Computed values

- NiIn3 (P4/nmm), no spin: r²SCAN bulk modulus B 72 GPa
- Ga$_4$Au$_4$Ca$_3$ (Immm): r²SCAN magnetization M 0.00 μB per atom
- NaFeSe$_2$O$_6$ (P2$_1$/c): a test of r²SCAN's magnetic order (no splitting calculated) HSE06 mean altermagnetic band splitting 0.000 eV
- 3R-silver nickelate: PBE formation enthalpy -0.58 eV atom⁻¹
- Sc2TcO5 (P1): r²SCAN largest atomic magnetic moment 1.66 μB, μ_0M_s 0.00 T, energetic preference for ferromagnetism over the lowest-lying alternative ordering -39 meV per magnetic atom
- Ti$_2$MgH$_7$ (Immm): r²SCAN magnetization M 0.00 μB per atom
- BiLaI$_6$ (P-6): HSE06 calculated bandgap energy 2.44 eV
- Bi$_2$Rb$_3$Br$_9$ (P1): r²SCAN+rVV10 magnetization M 0.00 μB per atom
- Cs2Na3ScTe4 (C222): r²SCAN+rVV10 formation enthalpy -1.28 eV atom⁻¹
- HgCl (Cmcm): HSE06 calculated bandgap energy 3.35 eV; vs measured: HgCl (I4/mmm): band gap 3.5 eV
- BeBa$_2$As$_2$ (Cmce): r²SCAN theoretical density 4.39 g/cm³, formation energy ΔE$_{cp}$ relative to the most competing phases 38 meV atom⁻¹, E$_{coh}$ 3.78 eV atom⁻¹
- selenium dioxide (SeO$_2$) (Cmce): r²SCAN magnetization M 0.00 μB per atom
- Au$_2$Ba (Pnma): PBE formation enthalpy -0.61 eV atom⁻¹
- Cu$_9$Cs$_{10}$Br$_6$Cl$_{14}$ (Immm): r²SCAN mean atomic volume 31.9 Å³/atom
- HgNiF6 (R-3m): r²SCAN calculated bandgap energy 1.92 eV
- InEuBS$_4$ (Ama2): r²SCAN+U, with Eu²⁺ and U = 5 eV position of the lowest unoccupied 4f level (r2SCAN+U) 10.8 eV, position of the highest occupied 4f level (r2SCAN+U) 0.5 eV
- lithium barium fluoride (LiBaF$_3$) (Pm-3m), compare: mixture: RPBE volume calculated with the RPBE functional 13.98 Å³/atom, RPBE enthalpy of formation ΔH$_f$ at 0 K -3.356 eV atom⁻¹
- ThSbF (P4/nmm): r²SCAN magnetization M 0.00 μB per atom
- BaSc2ZrSe6 (R-3): a fit to the RPA's screening (on r²SCAN's bands) reciprocal screening length 1.17 Å⁻¹
- Na$_8$K$_2$O$_5$ (C2/m): PBE0 E$_g$^PBE0 3.72 eV
- Fe$_2$CsAs$_2$ (I4/mmm), no spin: r²SCAN+rVV10 formation enthalpy -0.14 eV atom⁻¹
- Pt$_3$Ni$_2$Th (Imm2): r²SCAN mean atomic volume 16.3 Å³/atom
- CoYH$_4$ (Cmcm): PBEsol formation enthalpy -0.55 eV atom⁻¹
- SrSO$_4$·H$_2$O (C2/c): r²SCAN+rVV10 mean atomic volume 13.8 Å³/atom
- La2S3 (Pnma), gap: G0W0, wavelength: 589, thickness: 500: an independent-particle absorption spectrum (r²SCAN, shifted to G0W0's gap) calculated offset of the absorption edge above E$_g$ 0.73 eV
- lead sulfide (PbS) (Cmcm): r²SCAN theoretical density 7.44 g/cm³, formation energy ΔE$_{cp}$ relative to the most competing phases 21 meV atom⁻¹, E$_{coh}$ 3.53 eV atom⁻¹; vs measured: PbS (Fm-3m): cohesive energy 574.2 kJ/mol (standard enthalpy of atomisation at 298 K); PbS (cubic, Fm-3m): density 7500 kg/m³, or 7.5 g/cm³ (299 K)
- Li4GeO4 (Pc): r²SCAN calculated bandgap energy 4.86 eV
- CsGdGeS4 (P21): r²SCAN+rVV10 theoretical density 4.25 g/cm³, formation energy ΔE$_{cp}$ relative to the most competing phases -32 meV atom⁻¹, E$_{coh}$ 4.56 eV atom⁻¹; vs measured: CsGdGeS4 (orthorhombic): density 4.235 g/cm³ (single crystal, calculated from X-ray cell)
- Gd2Pd4PtHg (P4/mmm): r²SCAN mean atomic volume 18.2 Å³/atom
- tetraphosphorus pentasulfide (P$_4$S$_5$) (P2$_1$/m): r²SCAN+rVV10 O$_2$ uptake by weight in the first reaction step 16.1 %
- LaCo3Ni2 (P6/mmm): r²SCAN+rVV10 (remark: the magnetic order is undecided) largest atomic magnetic moment 1.79 μB, μ_0M_s 0.70 T, magnitude of the spin polarisation of the Fermi-level density of states 67 %, energetic preference for ferromagnetism over the lowest-lying alternative ordering 1 meV per magnetic atom
- Li2Mo4O13 (C2): PBE mean atomic volume 32.9 Å³/atom; vs measured: Li2Mo4O13 (P21): volume 13.11 Å³/atom (153 K, diffraction)